| compound | space group | method | result | experiment |
|---|---|---|---|---|
| Tl2Hg3Se4 | C2/c, #15 | rVV10 | volume 29.5 Å³ per atom | volume 27.26 Å³/atom (293 K, diffraction) |
| zinc-blende InP | F-43m, #216 | optB88-vdW | volume 26.3 Å³ per atom | volume 25.03 Å³/atom (diffraction) |
| zircon-type ScPO4 | I41/amd | LAK | volume 10.6 Å³ per atom | volume 10.43 Å³/atom (diffraction) |
| calcite-type FeBO3 | - | PBE0 | spin moment of Fe 4.10 μB | ordered moment 4.7 μB (for Fe, 77 K) |
| BN | F-43m, #216 | SCAN | elastic constant C33 830 GPa; elastic constant C44 470 GPa; elastic constant C66 470 GPa | C44 480 GPa |
| cotunnite-type BaBr2 | - | RPBE | formation energy -2.20 eV per atom | formation enthalpy -180.4 kcal/mol (298 K) |
| wolframite InTaO4 | P2/c, #13 | r2SCAN+rVV10 | formation energy -2.68 eV per atom | - |
| Mn4Nb2O9 | P-3c1 | revPBE | spin moment of Mn 4.04 μB | ordered moment 5 μB (for Mn, approximate, neutron diffraction) |